{"formula": "Al2CO", "sg": "P-4m2", "xc": "GGA-PBEsol", "elastic constant C13 [GPa]": 123.6, "elastic constant C33 [GPa]": 160.7, "elastic constant C44 [GPa]": 133.4, "Poisson's ratio (Hill average)": 0.253, "longitudinal speed of sound in a polycrystal [km/s]": 9.551, "transverse speed of sound in a polycrystal [km/s]": 5.492}
{"formula": "Mg3ZnO4", "sg": "P-6m2", "case": "-0.75% biaxial strain in the (0001) plane", "xc": "HSE", "calculated smallest direct gap [eV]": 4.407}
{"formula": "Pb3CdTeS3", "sg": "Pmmm", "xc": "SevenNet-l3i5 (machine-learned potential)", "volume [Å³/atom]": 27.7}
{"formula": "Sc3AlN4", "sg": "C2/m", "xc": "B3LYP", "calculated smallest direct gap [eV]": 2.872}
{"formula": "Hf2TiSe3Te3", "sg": "P3m1", "case": "uniaxially strained by +3% along [11-20]", "xc": "r2SCAN+D3(BJ)", "lattice constant a [Å]": 3.801, "lattice constant c [Å]": 19.34, "density [g/cm³]": 6.911, "mean distance to the nearest neighbour [Å]": 2.716, "shortest distance from Se to its first shell of neighbours [Å]": 2.646, "longest distance from Se to its first shell of neighbours [Å]": 2.696}
{"formula": "Mg3Co2Cu", "sg": "Cmmm", "xc": "r2SCAN+rVV10", "density of states within about 0.2 eV of the Fermi level [states/eV per atom]": 0.418}
{"formula": "CsTaF3", "sg": "Pm-3m", "xc": "GAM", "remark": "doubtful: the cells may be in different spin or electronic states, so their differences needn't come from the stated change", "highest zone-centre vibration of the computed cell [cm⁻¹]": 329.6}
{"formula": "LaPd2Al3", "sg": "P6/mmm", "xc": "rMS-RPBEl", "calculated band gap [eV]": 0.00, "experimental value": "band gap = 0 eV (a metal, no gap)"}
{"formula": "MgCdZn3S5", "sg": "R3m", "xc": "PBEsol+D3(BJ)", "remark": "doubtful: it includes the strain energy of another functional's geometry", "energy of formation [eV/atom]": -0.92}
{"formula": "Al2B3N5", "sg": "Imm2", "case": "biaxial ε∥ = -1%, (001) plane", "xc": "HSE", "calculated smallest direct gap [eV]": 4.713}
{"formula": "ScNbRu4", "sg": "F-43m", "xc": "r2SCAN+rVV10", "density of states within about 0.2 eV of the Fermi level [states/eV per atom]": 1.068}
{"formula": "Sr2AgAuCo2Si4", "sg": "C222", "xc": "GGA-PBEsol", "remark": "without LO-TO splitting", "top optical phonon [cm-1]": 353}